crystal, symmetry, case, functional, remark, result, lab value
TaTiN, "P3m1, #156", at the lattice parameters of TiWN, r²SCAN, -, resistivity from phonons at 300 K (in the basal plane) 19.08 μΩ cm; resistivity from phonons at 300 K (along c) 12.31 μΩ cm; electron-phonon coupling constant λ 0.203; electrons' mean free path at 300 K 14.39 nm, -
ordered Sc0.5In0.5N, "P4/mmm, #123", -, LDA, without LO-TO splitting, highest zone-center phonon frequency 527 cm⁻¹, -
KF, Fm-3m, -1% biaxial strain in the (001) plane, PBE0@PBE, -, theoretical smallest direct gap 9.247 eV, "unstrained KF (rock salt, Fm-3m): band gap = 10.8 eV (mostly low-temperature values)"
GaBNP, "P3m1, #156", -, TPSS, -, hole mass (harmonic mean over directions) 0.391 m_e, -
Cd2SrSb2, "P-3m1, #164", -, PET-MAD-S 1.6 (machine-learned potential), -, volume 31 Å³ per atom, volume = 30.04 Å³/atom (diffraction)
SnPdAu2, "P-6m2, #187", -, PBEsol, -, "density of states within about 0.2 eV of the Fermi level 0.473 states/eV per atom; Drude plasma energy (mean over directions) 6.367 eV; Drude plasma energy (in the basal plane) 6.491 eV; Drude plasma energy (along c) 6.110 eV; resistivity times mean free path, ρλ (mean over directions) 10.42 10⁻¹⁶ Ω m²; resistivity times mean free path, ρλ (in the basal plane) 10.44 10⁻¹⁶ Ω m²", -
ordered Ge0.75Si0.25, "P3m1, #156", "(0001) biaxial strain, ε = -4.5%", PBE+D3(BJ), -, volume 21 Å³ per atom, -
CrB-type NbB, -, uniaxial [010] strain of -1%, SevenNet-0 (machine-learned potential), -, "energy relative to the unstrained cell 0.919 meV/atom; uniaxial stress, positive in tension -2.523 GPa", -
SnCu2In, "P-6m2, #187", at the lattice parameters of AgCu2Sn, PBEsol, -, resistivity at 300 K 5 μΩ cm, -
HfNbB4, Pmmm, -, PET-OMAD-S (machine-learned potential), -, transverse speed of sound in a polycrystal 4.663 km/s; elastic Debye temperature 725.1 K, -
LiCdPS4, I-4, -, PBE0, -, theoretical smallest direct gap 5.043 eV, -
ZnSiN2, P3m1, +1% biaxial strain in the (0001) plane, PBEsol, -, lattice constant a 3.071 Å; lattice constant c 5.182 Å; density 4.766 g/cm³; mean distance to the nearest neighbour 1.786 Å; shortest distance from Zn to its first shell of neighbours 1.943 Å; longest distance from Zn to its first shell of neighbours 2.085 Å, -
SnPt2Hf, "Fm-3m, #225", at the lattice parameters of HfNi2Sn, LDA, -, density of states within about 0.2 eV of the Fermi level 0.442 states/eV per atom; mean Fermi velocity 6.583 10⁵ m/s, -
rutile SnO2, -, "(001)-plane biaxial strain: +3%, cell clamped out of plane", mBJ, -, theoretical band gap 2.3 eV, "unstrained SnO2 (P42/mnm): band gap = 3.6 eV (300 K, optical)"
C, "R-3m, #166", -, r²SCAN, -, theoretical band gap 0.0 eV, C (phase not stated): band gap = 5.47 eV (indirect)
CuSrP, "P63/mmc, #194", -, PBEsol, doubtful, resistivity from phonons at 300 K (in the basal plane) 56.49 μΩ cm; resistivity from phonons at 300 K (along c) 263.4 μΩ cm; electron-phonon coupling constant λ 0.141; electrons' mean free path at 300 K 12.38 nm, -
Ti2AlC MAX phase, P63/mmc, -, LDA, -, density of states within about 0.2 eV of the Fermi level 0.331 states/eV per atom, -
GaAlScN3, "P3m1, #156", -, HSE06, -, theoretical band gap 2.6 eV, -
BaPbW2O8, I-4, -, PET-OMAD-S (machine-learned potential), -, bulk modulus 65 GPa, -
ordered Cd0.25Zn0.75O, "Cm, #8", -, LDA, -, formation energy -1.5 eV per atom, -
B2 MgLa, Pm-3m, -2% uniaxial strain along [001], PBEsol, -, "density of states within about 0.2 eV of the Fermi level 0.986 states/eV per atom; mean Fermi velocity 3.728 10⁵ m/s; Drude plasma energy (mean over directions) 3.860 eV; Drude plasma energy (in the basal plane) 3.887 eV; Drude plasma energy (along c) 3.805 eV; resistivity times mean free path, ρλ (mean over directions) 14.16 10⁻¹⁶ Ω m²", -
CsO3Cl, "R3m, #160", at the lattice parameters of RbO3Cl, MS2, -, mean electron effective mass 1.21 electron masses, -
BaAg2S2, P-3m1, -, PET-OMat-S (machine-learned potential), -, volume 25 Å³ per atom, volume = 23.97 Å³/atom (diffraction)
LaB6, "Pm-3m, #221", "(001) biaxial strain, ε = -2.4%", r²SCAN, -, volume 10 Å³ per atom, unstrained LaB6 (Pm-3m): volume = 10.26 Å³/atom (diffraction)
c-BN, -, "(111) biaxial strain, ε = +2%", non-SCC DFTB (tight binding), -, "hole mass (harmonic mean over directions) 0.631 m_e; energy relative to the unstrained cell 10.69 meV/atom; mean in-plane stress, positive in tension 12.78 GPa", -
ordered ScSb0.5P0.5, "P4/mmm, #123", -, PET-OMAD-S (machine-learned potential), -, transverse speed of sound in a polycrystal 3.116 km/s; elastic Debye temperature 371.9 K, -
Zr2RuB, P63/mmc, -, PBEsol, -, resistivity at 300 K 62 μΩ cm, -
MoTiN, "I41md, #109", -, PBEsol, -, formation energy -1.0 eV per atom, -
Nb2C, "P-3m1, #164", at 6 GPa, PET-OMAD-S (machine-learned potential), -, volume 13 Å³ per atom, -
cubic Laves phase Rh2Y, -, -, PBEsol, -, bulk modulus 173 GPa, -
GaLi, "Fd-3m, #227", -, BLYP, doubtful, density of states within about 0.4 eV of the Fermi level 0.169 states/eV per atom, -
Cs3KF4, Pm-3m, -, PBEsol, -, shear modulus (Hill average) 11.85 GPa; Young's modulus (Hill average) 31.00 GPa; highest zone-centre vibration of the computed cell 161.8 cm⁻¹; Poisson's ratio (Hill average) 0.308; longitudinal speed of sound in a polycrystal 3.162 km/s; transverse speed of sound in a polycrystal 1.665 km/s, -